* AlBN2 in P3m1, #156: DFT (PBE) theoretical E_gap 4.24 eV
* NaCuO2 in C2/m, #12: HSE06 hybrid DFT theoretical E_gap 2.49 eV
* wurtzite BP, under an applied pressure of 2 GPa: WC theoretical E_gap 0.81 eV; vs expt.: BP (zinc blende, F-43m) at ambient pressure: band gap = 2.0 eV
* HfSiC2 in P3m1, #156, using the TiSiC2 cell parameters: PBE0 theoretical E_gap 2.38 eV
* ScAlN2 in P-4m2, +2% biaxial strain in the (001) plane, other dimensions held: HSE03 theoretical E_gap 3.19 eV
* In2AlAs3 in Imm2, #44, using the In2AlP3 cell parameters: HSE06@PBE theoretical E_gap 1.73 eV
* stishovite (SiO2) in P42/mnm, #136, uniaxial strain ∥ [100]: +1%: B3LYP theoretical E_gap 7.91 eV; vs expt.: unstrained SiO2 (P42/mnm): optical gap = 8.75 eV (single crystal, 290 K, optical absorption threshold)
* NaHF2 in R-3m: GW (G0W0@PBE) theoretical E_gap 11.49 eV
* CaZn2P2 in P-3m1: HSE06 hybrid DFT theoretical E_gap 1.52 eV
* Au2S in Pn-3m, #224: GW (G0W0@LDA) theoretical E_gap 2.79 eV
* ScYAlN3 in P3m1, #156: HSEsol theoretical E_gap 1.25 eV
* wurtzite BN: non-SCC DFTB (tight binding) theoretical E_gap 8.85 eV; vs expt.: BN (hexagonal, P63/mmc): band gap = 5.95 eV (single crystal, direct, estimated from experiment)
* PbCl2 in Fm-3m, #225: GW (G0W0@LDA) theoretical E_gap 4.83 eV; vs expt.: PbCl2 (orthorhombic, Pnma): band gap = 4.88 eV (298 K)
* K3P in Fm-3m: DFT (PBE) theoretical E_gap 0.99 eV
* WMoGeSi3 in P4mm: revPBE theoretical E_gap 0.00 eV
* Sn in Cmce, #64: WC theoretical E_gap 0.00 eV; vs expt.: Sn (α, Fd-3m): band gap = 0.0 eV (300 K)
* β-SiC, uniaxial strain ∥ [001]: +2%: GW (G0W0@PBE) theoretical E_gap 2.09 eV; vs expt.: unstrained SiC (beta, F-43m): band gap = 2.4 eV
* AlBPSb in P3m1: HSEsol theoretical E_gap 1.23 eV
* HfO2 in I41/amd, #141, using the TiO2 cell parameters: DFT-LDA theoretical E_gap 4.30 eV; vs expt.: HfO2 (phase not stated): band gap = 6.0 eV (gate oxide)
* calcite (CaCO3): HSE06@PBE theoretical E_gap 7.22 eV
* InAlP2 in P-4m2, #115, [110] axis strained by +1.6%, remaining dimensions unchanged: DFT (PBE) theoretical E_gap 1.45 eV; vs expt.: In0.5Al0.5P (zincblende random alloy, F-43m): smallest direct gap = 2.6 eV (film, low-temperature optical absorption)
* α-LiAlO2, (11-20) plane strained biaxially by +1.6%, remaining dimensions unchanged: HSE06@PBE theoretical E_gap 7.95 eV
* BeZn3Se4 in P-43m, #215: PBE0@PBE theoretical E_gap 3.70 eV
* Ga2SbP in P-4m2, #115: PBE0 theoretical E_gap 1.53 eV
* Mg3ZnO4 in P4/mmm, #123, biaxially strained by -1.6% in the (001) plane: DFT (PBEsol) theoretical E_gap 2.57 eV
* diamond (C), biaxially strained by +2% in the (001) plane: revPBE theoretical E_gap 3.45 eV; vs expt.: unstrained C (diamond, Fd-3m): band gap = 5.5 eV (298 K)
* cubic BAs in F-43m, #216, under an applied pressure of 2.5 GPa: HSE06 hybrid DFT theoretical E_gap 1.83 eV; vs expt.: BAs (cubic (zinc blende), F-43m) at ambient pressure: band gap = 1.82 eV (single crystal, 300 K, UV-visible absorption)
* h-ScN: HSE06 hybrid DFT theoretical E_gap 1.45 eV; vs expt.: ScN (Fm-3m): band gap = 0.9 eV
* hexagonal CsCdBr3: HSE06@PBE theoretical E_gap 4.02 eV; vs expt.: optical gap = 4.1 eV (experimental value quoted from earlier work)
* dolomite-type CdMgC2O6 in R-3, #148: DFT-LDA theoretical E_gap 3.90 eV
* Sb2AlNAs2 in I-4m2, #119: HSE03 theoretical E_gap 0.00 eV
* K2SrC2O6 in R-3m, #166: WC theoretical E_gap 4.01 eV